Computed values

Measurements on unstrained Mn2SrAs2 (trigonal CaAl2Si2-type, P-3m1) find an ordered moment of 3.6 μB (for Mn, neutron diffraction). At the DFT-LDA level, trigonal Mn2SrAs2 in P-3m1 (-1% biaxial strain parallel to (0001)) (remark: not the ground state) shows a density of states within about 0.2 eV of the Fermi energy of 0.766 states/eV per atom, a spin polarization ratio near the Fermi energy of 14.90 % and a largest single-site spin moment (m_max) of 2.057 Bohr magnetons. At the HSE06@PBE level, tetragonal ZrHfO4 in P-4m2 (uniaxial ε_[001] = +3.6%, ε_⊥ = 0) shows a calculated band gap of 6.4 eV. At the PET-MAD-S 1.6 (machine-learned potential) level, K6HgTe4 in P63mc (remark: without LO-TO splitting) shows a highest Γ-point phonon frequency of 145 cm-1. At the r2SCAN meta-GGA level, anti-Ruddlesden-Popper Na4OI2 (remark: doubtful: it includes the strain energy of another functional's geometry) shows an E_f of -1.5 eV per atom. In experiments on Fe (Im-3m), the density is 7800 kg/m³ (purified). At the DFT (PBEsol) level, dhcp Fe (remark: doubtful) shows a calculated density of 9.275 g/cm³, a mean nearest-neighbour distance of 2.406 Å, an a of 2.430 Å, a c-axis length of 7.820 Å and an average nearest-neighbor distance at the 12-coordinate Fe site of 2.418 Å. At the PET-MAD-S 1.6+D3(BJ) (machine-learned potential) level, TiGeO4 in P21/c (-1.5% uniaxial strain along [100]) shows a strain energy of 1.760 meV/atom and a longitudinal stress in uniaxial tension (+) or compression (−) of -3.730 GPa. According to DFT (PBEsol), Li8WO6 in R-3 (+3% biaxial strain in the (0001) plane) has a calculated band gap of 0.0 eV. At the DFT (PBEsol) level, rhombohedral GaScO3 in R3c (ε_[0001] = -3%, uniaxial) shows an a of 5.211 Å, a c-axis length of 13.32 Å, a calculated density of 5.172 g/cm³, a mean nearest-neighbour distance of 1.958 Å, a shortest Ga–neighbor distance in the first coordination shell of 1.933 Å and a maximum first-shell bond length around gallium of 2.083 Å. According to DFT (PBEsol), corundum-type Mg4Ta2O9 in P-3c1 (-1.2% biaxial strain in the (11-20) plane) has a calculated E_g^dir of 4.144 eV. According to DFT (PBE), trigonal B2NP in P3m1 (remark: doubtful) has a low-frequency dielectric constant of 10. Measurements on unstrained SiO2 (amorphous, fused quartz glass) find a density of 2.2 g/cm³ (293 K). At the DFT (PBE) level, monoclinic SiO2 in C2/c (+1.6% biaxial strain parallel to (010)) shows an a of 9.095 Å, a lattice constant b of 5.033 Å, a c-axis length of 9.122 Å, a calculated density of 2.062 g/cm³, a mean nearest-neighbour distance of 1.633 Å and a shortest O–neighbor distance in the first coordination shell of 1.628 Å. According to PET-MAD-S 1.6 (machine-learned potential), Hf2TaNbN4 in P-6m2 (P-6m2 order with 40% unlike pairs) has an energy per atom referenced to the P3m1-ordered phase with 20% unlike pairs of -20.18 meV/atom. At the SCAN level, monoclinic GeSiN2O in Cm (-2.4% biaxial strain parallel to (001)) shows a strain energy of 13.92 meV/atom and an average in-plane normal stress (+ tensile, − compressive) of -7.367 GPa. At the DFT (PBE) level, monoclinic AgP2 in P2_1/c (+1.5% shear, axes [001] and [010]) shows a calculated E_g^dir of 0.652 eV. At the DFT (PBEsol) level, trigonal Ga3InCu4O8 in P-3m1 (+2% biaxial strain parallel to (10-10), zero out-of-plane strain) (remark: doubtful) shows a hole effective mass (harmonic mean over directions) of 1.831 m_e. According to MACE-MPA-0 (machine-learned potential), tetragonal NbSiO4 in I4_1md has an elastic stiffness coefficient c11 of 355.7 GPa, an elastic stiffness coefficient c12 of 105.9 GPa, an elastic stiffness coefficient c13 of 170.0 GPa, an elastic stiffness coefficient c33 of 509.0 GPa and an elastic stiffness coefficient c44 of -88.61 GPa. In experiments on RuAl (Pm-3m), the formation enthalpy is -120 kJ/mol. According to vdW-DF-cx, CsCl-type RuAl has an E_f of -0.6 eV per atom. Measurements on ZnSe0.5Te0.5 (alloy, F-43m) find a band gap of 2.3 eV. According to PBE0@PBE, rhombohedral Zn2SeTe in R3m has a calculated E_g^dir of 2.146 eV. At the DFT (PBEsol) level, awaruite (FeNi3) shows a lowest optical phonon frequency at Γ (imaginary shown as negative) of 208.9 cm-1. According to DFT (PBEsol), orthorhombic VTiO4 in Cmmm (+2.4% biaxial strain parallel to (100)) has a maximum first-shell bond length around vanadium of 1.948 Å and an out-of-plane strain normal to (100) of -0.881 %. Experimentally, NbYO4 (C2/c) has a band gap of 4.4 eV (transmittance). According to HSE06@PBE, fergusonite NbYO4 in C2/c has a calculated E_g^dir of 5.754 eV. In the lab, unstrained Al2Cu (Al2Cu type, I4/mcm) shows a band gap of 0 eV (a metal, no gap). At the rVV10 level, tetragonal Al2Cu in I4/mmm (using the RuAl2 cell parameters) shows a calculated band gap of 0.0 eV. According to r2SCAN meta-GGA, monoclinic Ni3PdSi4 in Pm has an E_f of -0.5 eV per atom. Measurements on unstrained Cu2La (P6/mmm) find a volume of 20.76 Å³/atom (diffraction). At the DFT (PBEsol) level, hexagonal Cu2La in P6/mmm (-1% biaxial strain parallel to (11-20)) shows a mean atomic volume of 20 Å^3/atom.